Simulation summary

orthorhombic scandium monocarbide in Pmmn | isotropic Eliashberg theory in r²SCAN | r2SCAN-based critical temperature within the isotropic Migdal–Eliashberg formalism: 4.4 K
rhombohedral indium(II) sulfide in R3m, start: r²SCAN | GW (G0W0@r²SCAN) | calculated bandgap: 1.99 eV; vs lab value: InS (orthorhombic, Pnnm): band gap 1.9 eV
Hg2ZnTe3 in Cmc21 | r2SCAN | net magnetization: 0.00 μB per atom
tetragonal AcAl3Mg in I-4m2, spin-orbit: if heavy | the bands' velocities (r²SCAN, with PBEsol's spin-orbit correction) | Drude plasma frequency calculated with r2SCAN: 3.22 eV
hexagonal Cu3Sn in P63/mmc | r²SCAN+rVV10 | density ρ: 9.28 g/cm³ | ΔE vs. competing phases: 13 meV/atom | E_coh: 3.96 eV/atom | density of states at the Fermi level: 0.24 per eV per atom; vs lab value: Cu3Sn (orthorhombic Cu3Ti type, Pmmn): density 8.9 g/cm³
LiGa2Al3O8 in P4332, (100) surface | r2SCAN | ionization energy: 6.00 eV
Cu2Al2TeSe3 in C2 | HSE06 | calculated bandgap: 2.12 eV
CuAsTeSe in Pnma | r²SCAN+rVV10 | formation energy per atom: -0.08 eV/atom
tetragonal As4BrRb3Zn4 in P4/mmm | r2SCAN | average volume per atom: 25.9 Å3/atom
orthorhombic LaTiO3 in Pnma | r²SCAN+U | calculated minimum direct band gap: 1.15 eV | calculated E_gap with SO coupling: 1.05 eV; vs lab value: band gap 0.2 eV (300 K, optical conductivity), band gap 0.1 eV (300 K, optical conductivity)
Hf2Ni in I4/mcm | r²SCAN, quasi-harmonic to first order | direction-averaged linear expansion coefficient αL(300 K) computed with the r2SCAN functional: 10.1 ppm/K | linear thermal expansivity α averaged from 300 K to 1000 K using the r2SCAN meta-GGA: 10.5 ppm/K | r2SCAN Grüneisen parameter γ at 300 K: 1.76 | isochoric temperature derivative of pressure at 300 K from r2SCAN: 4.08 MPa/K
red lead (Pb3O4) | r²SCAN's bands fitted to HSE06's (with spin-orbit coupling) | bandgap of the input band structure (HSE06 with SOC): 2.03 eV